1. chalcopyrite CuGaS2 [I-42d]: optB88-vdW C33 105 GPa, C44 47.4 GPa, C66 48.3 GPa
2. alunite (KAl3(SO4)2(OH)6): optB88-vdW C33 76.9 GPa, C44 47.8 GPa, C66 69.6 GPa
3. AlB2-type TiB2 [P6/mmm]: r²SCAN0 C33 506 GPa, C44 287 GPa, C66 319 GPa; vs experimental value: C33 = 440 GPa (single crystal), C44 = 263.2 GPa (single crystal, 300 K, rectangular parallelepiped resonance), C66 = 302.7 GPa (resonant ultrasound spectroscopy)
4. CsMnBr3 [P63/mmc]: DFT-r2SCAN C33 41.4 GPa, C44 3.3 GPa, C66 9.0 GPa; vs experimental value: C33 = 39.3 GPa (single crystal, 298 K, ultrasonic phase comparison), C44 = 2.9 GPa (single crystal, 298 K, ultrasonic phase comparison)
5. NbIr [#123]: optB88-vdW C33 440 GPa, C44 128 GPa, C66 46.8 GPa
6. potassium magnesium carbonate [#166]: r²SCAN+D3 C33 68.2 GPa, C44 8.6 GPa, C66 65.5 GPa
7. lanthanum hexaboride [#221]: RPBE C33 454 GPa, C44 84.0 GPa, C66 84.0 GPa; vs experimental value: C44 = 90.1 GPa (single crystal, 300 K, sound velocity)
8. Li2GeO3 [Cmc21]: PBE0 C33 138 GPa, C44 57.2 GPa, C66 38.5 GPa
9. half-Heusler titanium cobalt antimonide: vdW-DF2 C33 205 GPa, C44 53.9 GPa, C66 53.9 GPa
10. α-quartz-type gallium orthoarsenate [#152]: B3LYP C33 81.8 GPa, C44 31.3 GPa, C66 19.0 GPa; vs experimental value: C33 = 103.5 GPa (single crystal, Brillouin spectroscopy), C44 = 30.7 GPa (single crystal, Brillouin spectroscopy), C66 = 19.1 GPa (by Brillouin spectroscopy, on a single crystal)
11. lead bromofluoride [#129]: DFT (LDA) C33 61.2 GPa, C44 23.7 GPa, C66 35.9 GPa
12. rock-salt titanium monocarbide [#225]: OFR2 C33 536 GPa, C44 179 GPa, C66 179 GPa; vs experimental value: C44 = 175 GPa
13. Ti2AlN [#194]: HSEsol C33 331 GPa, C44 147 GPa, C66 148 GPa
14. Fe2As [P4/nmm]: vdW-DF2 C33 137 GPa, C44 14.2 GPa, C66 21.0 GPa
15. terbium vanadate [#141]: vdW-DF-cx C33 315 GPa, C44 45.7 GPa, C66 15.4 GPa; vs experimental value: C66 = 13.1 GPa
16. chalcopyrite silver gallium diselenide [#122]: vdW-DF2 C33 47.4 GPa, C44 18.1 GPa, C66 20.1 GPa; vs experimental value: C33 = 70.7 GPa (inelastic neutron scattering), C44 = 21.2 GPa (inelastic neutron scattering), C66 = 24.7 GPa (inelastic neutron scattering)
17. monoclinic copper germanium sulfide [#9]: PBE+D3 C33 139 GPa, C44 28.0 GPa, C66 39.7 GPa
18. RbTi2(PO4)3 [R-3c]: revTPSS C33 223 GPa, C44 80.4 GPa, C66 50.7 GPa
19. nickel: vdW-DF2 C33 218 GPa, C44 92.2 GPa, C66 92.2 GPa; vs experimental value: C44 = 124.2 GPa (single crystal, 300 K)
20. rhombohedral perovskite praseodymium aluminate: LAK C33 431 GPa, C44 128 GPa, C66 131 GPa
21. niningerite (magnesium sulphide): revTPSS C33 150 GPa, C44 55.2 GPa, C66 55.2 GPa
22. cubic FeV2O4: rVV10 C33 222 GPa, C44 51.0 GPa, C66 51.0 GPa
23. thallous chloride [#221]: MS2 C33 46.2 GPa, C44 10.0 GPa, C66 10.0 GPa; vs experimental value: C44 = 7.69 GPa (cubic, single crystal, 298 K)
24. dicalcium ferrite [#62]: DFT-PBE C33 190 GPa, C44 59.2 GPa, C66 56.3 GPa